First-principles data

hexagonal HfAuGa in P6̄m2
functional: r2SCAN
crystallographic density D_x: 13.60 g/cm^3
cohesive energy of the solid: 4.78 eV per atom
density of states at the Fermi energy: 0.29 per eV per atom

stannite Cu2MnSnS4 in I-42m
functional: HSE06
theoretical lowest direct bandgap: 1.36 eV
measured: band gap = 1.59 eV (stannite, direct)

CaLaAl2Si2 in P-6m2
functional: r2SCAN
volume per atom: 22.7 Å^3/atom

tetragonal PrN₂ in I4/mmm
functional: a learned potential, Reuss's bound at 300 K, on a structure that the potential relaxed and DFT didn't
Reuss bulk modulus at room temperature from a machine-learning interatomic potential: 130.8 GPa

trigonal Li₈AlN in P3m1
functional: r2SCAN
heat of formation: -0.30 eV per atom

β-Mg2P2O7 in C2/m
functional: r2SCAN
heat of formation: -2.77 eV per atom

hexagonal BaFe₂Al₉ in P6/mmm
functional: r2SCAN
net magnetic moment μ: 0.00 μ_B/atom

trigonal Rb₆CdP in P3m1
functional: r2SCAN
heat of formation: -0.12 eV per atom

orthorhombic SrZnSi₂ in Cmcm
functional: phonons alone in PBEsol, at 300 K
electron λ_mfp(300 K): 7.4 nm

CsCl-type RbH
functional: r2SCAN+rVV10
average electron effective mass: 0.41 m_0

monoclinic SbAsP₂ in Cm
functional: HSE06
theoretical lowest direct bandgap: 0.61 eV

rhombohedral Ti₄GaC₃ in R3̄m
functional: r2SCAN
net magnetic moment μ: 0.00 μ_B/atom

orthorhombic CdZrO₃ in Pnma
functional: r2SCAN+rVV10
remark: without LO-TO splitting
highest Γ-point phonon frequency: 759 cm^-1

TlInS2-III in P63/mmc
functional: r2SCAN+rVV10
theoretical lowest direct bandgap: 1.66 eV
measured: TlInS2 (layered, C2/c): smallest direct gap = 2.58 eV (10 K, absorption and reflection spectroscopy)

CuAuS in Fd-3m
functional: r2SCAN
theoretical Kane energy at the minimum direct band gap: 3.78 eV

tetragonal NaAuF₄ in I4₁/a
functional: r2SCAN
net magnetic moment μ: 0.00 μ_B/atom

orthorhombic ordered LaIn₀.₂₅Al₀.₇₅ in Amm2
functional: r2SCAN
E_compound − E_competing phases: 21 meV/atom
density of states at the Fermi energy: 0.35 per eV per atom

orthorhombic LiSc₃C₄ in Immm
functional: r2SCAN
minimum plasma frequency over all directions: 2.67 eV
plasma frequency maximized over polarization directions: 4.21 eV
√⟨v_F²⟩: 3.33 10⁵ m/s
resistivity scaling figure of merit ρ_0 × λ: 16.2 10⁻¹⁶ Ω m²
ρλ along the best axis: 11.6 10⁻¹⁶ Ω m²
highest ρλ among the transport axes: 21.8 10⁻¹⁶ Ω m²

rhombohedral ZrSnN₂ in R3m
functional: r2SCAN
crystallographic density D_x: 5.97 g/cm^3
E_compound − E_competing phases: 299 meV/atom
cohesive energy of the solid: 5.39 eV per atom

trigonal Sb₂SeI in P3̄m1
functional: r2SCAN+rVV10
net magnetic moment μ: 0.00 μ_B/atom

D022 TaPd₃
functional: r2SCAN
logarithmic average phonon frequency ω_log in r2SCAN: 15.2 meV
product λ⟨ω²⟩ of EPC constant and mean square phonon frequency: 51 meV²

post-aragonite SrCO₃
functional: r2SCAN
static dielectric constant: 20.0
measured: SrCO3 (strontianite, Pnma): static permittivity = 8.85 (at 1 MHz)

tetragonal K₂Cd₂SnP in P4/nmm
functional: PBEsol
electrical resistivity due to phonon scattering at room temperature along the least resistive direction: 27.32 micro-ohm cm
maximum-to-minimum directional resistivity ratio: 510.05
phonon contribution to the electrical resistivity at 77 K (Ziman formula): 9.34 micro-ohm cm
relative temperature coefficient of the electron-phonon resistivity, d(ln ρ)/dT, at room temperature: 0.34 % per K
Drude scattering time τ at room temperature: 12.0 fs
PBEsol plasma energy: 3.15 eV

rhombohedral Li₂Sr₃Hf₈N₁₂ in R3̄m, wavelength: 633, thickness: 10
functional: r2SCAN, from the optical spectrum
Drude plasma frequency: 4.08 eV